{"formula": "Al4AsSbBi2", "sg": "P2/m", "case": "at 2 GPa", "xc": "HSEsol", "calculated VBM–CBM gap [eV]": 0.0}
{"formula": "ordered Mg0.25Zn0.75Te", "sg": "P-43m", "case": "-1.5% biaxial strain parallel to (110)", "xc": "evGW0@r2SCAN", "calculated VBM–CBM gap [eV]": 2.7, "expt.": "unstrained Mg0.25Zn0.75Te (alloy, F-43m): band gap 2.4 eV (UV-vis-NIR transmittance)"}
{"formula": "VNiGa", "sg": "I4mm", "xc": "r2SCAN+rVV10", "calculated VBM–CBM gap [eV]": 0.0}
{"formula": "Sr2PdLiN", "sg": "P4/mmm", "xc": "GGA-PBEsol", "calculated VBM–CBM gap [eV]": 0.0}
{"formula": "CdIn2SnAs4", "sg": "I-42m", "xc": "HISS", "calculated VBM–CBM gap [eV]": 0.7}
{"formula": "ordered MnS0.5Te0.5", "sg": "Pmn21", "case": "under an applied pressure of 1.5 GPa", "xc": "HSE06 hybrid DFT", "calculated VBM–CBM gap [eV]": 1.2}
{"formula": "Ca2AlF8", "sg": "C2/m", "case": "sheared by +3% between the [100] and [010] axes", "xc": "HSE06 hybrid DFT", "calculated VBM–CBM gap [eV]": 0.0}
{"formula": "KY2BiO6", "sg": "R3", "case": "at 8 GPa", "xc": "WC", "calculated VBM–CBM gap [eV]": 1.8}